Simulation summary

HSE06 gives Ba3Lu4O9 (space group R32) a calculated direct gap E_g^dir of 4.77 eV, a density ρ of 8.02 g/cm^3 and an energy relative to the most stable decomposition products of 10 meV per atom. In the lab, Ba3Lu4O9 (R3) shows a band gap of 5.64 eV (powder, diffuse reflectance). r2SCANh gives NaLaMg₄Zn₁₂N₁₂ (space group P312) a volume of 11 Å3/atom. r2SCAN predicts that Tl₂TaV₅O₁₆ (space group Pm) has a percentage of total facet area from the dominant form in the equilibrium morphology of 61 % and an elongation of the equilibrium morphology of 1.08. r2SCAN predicts that HfCo2Ni6Pt19Ag6Au2 (space group P-3m1) has a density ρ of 16.58 g/cm^3, an E_coh per atom of 5.06 eV per atom and a DOS at the Fermi level of 0.516 per eV per atom. r2SCAN predicts that NaLi5Mg2V8B18F2 (space group P3m1) has a formation enthalpy of -0.9 eV per atom. r2SCAN predicts that Mg2Zr2N (space group P-3m1) has a density ρ of 4.27 g/cm^3, an energy relative to the most stable decomposition products of 26 meV per atom, an E_coh per atom of 4.72 eV per atom and a DOS at the Fermi level of 0.47 per eV per atom. HSE06 (on a learned potential's structures, which DFT didn't relax again where its forces were small, with any size correction from that potential's own relaxations, and in HSE06's lattice) predicts that Ba₃In₂O₆ (space group R-3c) (ion: H, by: interstitial, directions: 3) has an E_m (H_i, 3D, HSE06) of 0.48 eV. r2SCAN+U+rVV10 gives Cs₂Cu₃O₄ (space group R-3m) a volume of 18 Å3/atom.